Simulation summary

Formula	Space group	Case	Method	V/N [Å³/atom]	lab value
L12 Cu₃Al	-	-	EAM (force field)	12.0	-
fcc copper	-	(001) biaxial strain, ε = -0.75%	DFT-LDA	10.7	unstrained Cu (Fm-3m): volume 11.81 Å³/atom (diffraction)
SrHCl	P4/nmm	-	DFT (PBEsol)	18.9	volume 19.55 Å³/atom (diffraction)
Al₂CuAg	P3m1	-	DFT (r2SCAN)	15.1	-
HfTiN2	P4/mmm	1 + 1 superlattice	DFT (PBEsol)	10.5	-
Cu₂AlPt	I4̄m2	-	MACE-MPA-0 (machine-learned potential)	13.3	-
CuRuTi₂	P4/mmm	-	DFT-LDA	13.6	-
MoNb	Cmme	-	vdW-DF	17.4	-